Crystal  Symmetry  Case  Method  Computed bandgap [eV]  experimental value
ordered Mg0.5Hg0.5S  R-3m, #166  -  HLE17  1.98  -
ordered In0.25Ga0.75N  Amm2, #38  (001) biaxial strain, ε = -2%  HSE06  1.99  In0.25Ga0.75N (alloy, P63mc): band gap 2.55 eV (film, 105 nm, 295 K, optical transmission)
AgAuAl2S4  I-4  -  HSE06  2.46  -
ordered In0.5Ga0.5P0.5Sb0.5  Pmm2, #25  using the InGaAsSb cell parameters  PBEsol  0.00  -
strontium gallate  P2_1/m, #11  using the SrIn2O4 cell parameters  HSE06  3.65  unstrained SrGa2O4 (phase not stated): optical gap 4.7 eV (optical absorption)
LaBiO2Br2  P4mm  on the lattice of LaBiO2Cl2  DD-r2SCANH  3.59  -
ordered Cd0.5Zn0.5GeO2  Pm, #6  -  rSCAN  1.94  -
ordered Hg0.5Zn0.5Se0.75Te0.25  Cm, #8  using the Cd2Zn2Se3Te cell parameters  HSE06  0.76  -